Calculated properties

Q: What does MACE-MPA-0 (machine-learned potential) give for BaHfAs2O8 (C2/m)?
A: The bulk elastic modulus is 52 GPa.

Q: What does MACE-MPA-0 (machine-learned potential) give for RuPt2AgAl4 (Pmmm) (remark: without LO-TO splitting)?
A: The top zone-centre optical mode is 331 cm^-1.

Task: estimate the WC result for Cs2TlCl5 (I4mm) (+0.75% [110] uniaxial strain).
Answer: harmonic mean of the directional hole effective masses 2.490 m₀

Q: What does DFT-r2SCAN give for Nb4VRh5 (P4/mmm) (+0.75% (001) biaxial strain)?
A: The unit-cell parameter a is 2.852 Å, the c is 18.84 Å, the D_calc is 10.15 g/cm³, the average nearest-neighbor distance is 2.728 Å, the minimum distance from V to its nearest neighbors is 2.595 Å and the longest V–X distance (X = first-shell neighbor) is 2.852 Å.

Task: estimate the DFT-PBEsol result for GdSbO4 (P2/c).
Answer: D_calc 7.427 g/cm³, average nearest-neighbor distance 2.020 Å, unit-cell parameter a 5.199 Å, lattice parameter b 5.541 Å, c 5.372 Å and interaxial angle β in the conventional cell 97.66 °

Q: What does DFT-PBEsol give for Sc5In4Sn (P4/mmm)?
A: The electronic density of states near the Fermi level (within about 0.2 eV) is 1.092 states/eV per atom.

Task: estimate the AM05 result for TaRuCoAl (Pmmm).
Answer: average volume per atom 14 Å³ per atom

Task: estimate the DFT-HSE06 result for Pb2MgCdSn2Se6 (C2) ((010) biaxial strain, ε_∥ = -1.5%, ε_⊥ = 0).
Answer: average nearest-neighbor distance 2.824 Å, minimum distance from Se to its nearest neighbors 2.736 Å and longest Se–X distance (X = first-shell neighbor) 3.161 Å

Task: estimate the DFT-HSE06 result for BaSBr (C2/m).
Answer: average volume per atom 35 Å³ per atom

Q: What does DFT-PBEsol give for MnFe4Pt3Pd4 (Pmmm) (remark: not the ground state; doubtful: it relaxed to a cell whose proportions differ from the given one's by over 8%)?
A: The calculated band-gap energy is 0.0 eV.

Q: What does DFT-PBEsol give for CrPt4AuP (P4/mmm)?
A: The electronic density of states near the Fermi level (within about 0.2 eV) is 0.739 states/eV per atom, the spin polarization near E_F is 65.08 %, the G_Hill is 60.62 GPa, the Hill Young's modulus E_H is 166.9 GPa, the elastic tensor component C11 is 286.4 GPa and the elastic tensor component C12 is 223.5 GPa.

Q: What does PET-OMat-S (machine-learned potential) give for Nb11Ta (Cmmm)?
A: The average volume per atom is 18 Å³ per atom.

Q: What does DFT-HSE06 give for Sr3HfMn2O9 (P-3m1)?
A: The calculated minimum vertical band gap is 3.337 eV and the maximum local spin moment is 2.879 μB.

Q: What does DFT-r2SCAN give for Nb4Pt2In5 (P2/m)?
A: The formation energy is -0.3 eV per atom.

Task: estimate the DFT-PBEsol result for Fe2Pd2Ni5 (C2/m) (-1.5% (010) biaxial strain).
Answer: unit-cell parameter a 10.60 Å, lattice parameter b 3.640 Å, c 5.655 Å, D_calc 9.907 g/cm³, average nearest-neighbor distance 2.429 Å and minimum distance from Fe to its nearest neighbors 2.384 Å

Q: What does r²SCAN+D3(BJ) give for W2VS3Se3 (Cm)?
A: The unit-cell parameter a is 15.50 Å, the lattice parameter b is 3.243 Å, the c is 7.348 Å, the D_calc is 7.302 g/cm³, the average nearest-neighbor distance is 2.416 Å and the interaxial angle β in the conventional cell is 112.3 °.

Q: What does B3LYP give for K2Zr2O5 (C2/m) (constrained to the K2Ti2O5 lattice)?
A: The calculated minimum vertical band gap is 5.886 eV and the median of the optical transition energies is 11.04 eV.

Task: estimate the DFT-r2SCAN result for ditantalum silicide (I4/mmm).
Answer: D_calc 13.16 g/cm³, average nearest-neighbor distance 2.775 Å, unit-cell parameter a 3.379 Å, c 8.621 Å and mean distance d_avg of the 14 nearest atoms from the Si site 2.965 Å
As measured, Ta2Si (I4/mcm) has a density of 13.54 g/cm³ (X-ray).

Q: What does DFT-r2SCAN give for NbCo4Ge3 (I4/mmm) (remark: doubtful: it relaxed to a cell whose proportions differ from the given one's by over 8%)?
A: The formation energy is -0.1 eV per atom.

Q: What does PET-OMat-S (machine-learned potential) give for TaAu3 (Pmmn)?
A: The average volume per atom is 18 Å³ per atom.

Task: estimate the DFT-HSE06 result for Zn5HgSSe5 (R3).
Answer: calculated minimum vertical band gap 1.908 eV

Q: What does DFT-HSE06 give for BaF2 (P4/nmm)?
A: The average volume per atom is 18 Å³ per atom.
Experimentally, BaF2 (Fm-3m) has a volume of 19.86 Å³/atom (diffraction).

Q: What does DFT-HSE06 give for matlockite-type BaFCl (constrained to the BaFBr lattice)?
A: The calculated band-gap energy is 6.9 eV.

Q: What does DFT (LDA) give for Ga3AlNBi3 (Pmm2)?
A: The electronic density of states near the Fermi level (within about 0.2 eV) is 0.443 states/eV per atom.

Q: What does DFT-PBEsol give for Ni5Sn (Cmmm) (+3% biaxial strain in the (001) plane, other dimensions held)?
A: The electronic density of states near the Fermi level (within about 0.2 eV) is 1.573 states/eV per atom, the strain energy is 25.56 meV per atom and the average in-plane stress (σ_xx + σ_yy)/2 (tensile > 0) is 10.87 GPa.

Task: estimate the DFT-r2SCAN result for RbKNaSb (P-6m2).
Answer: harmonic mean of the directional hole effective masses 0.790 m₀

Task: estimate the DFT-r2SCAN result for FeSi5 (I4/mcm) (-2% (001) biaxial strain).
Answer: average volume per atom 13 Å³ per atom

Task: estimate the TASK result for In2GaAlSe4 (I-4).
Answer: calculated minimum vertical band gap 2.745 eV

Task: estimate the PET-OMat-S (machine-learned potential) result for Ba2Li6In (P-3m1).
Answer: G_Hill 5.28 GPa, Hill Young's modulus E_H 14.21 GPa, elastic tensor component C11 26.81 GPa, elastic tensor component C12 7.05 GPa, elastic tensor component C13 11.20 GPa and elastic tensor component C33 25.92 GPa

Task: estimate the DFT (LDA) result for TiCuAgF8 (P3m1).
Answer: calculated band-gap energy 0.0 eV

Task: estimate the DFT-HSE06 result for ordered K1.75Na0.25O (Imm2).
Answer: calculated minimum vertical band gap 1.957 eV

Task: estimate the DFT-HSE06 result for Nb4Co3Ni3Cu2 (Pm).
Answer: calculated band-gap energy 0.0 eV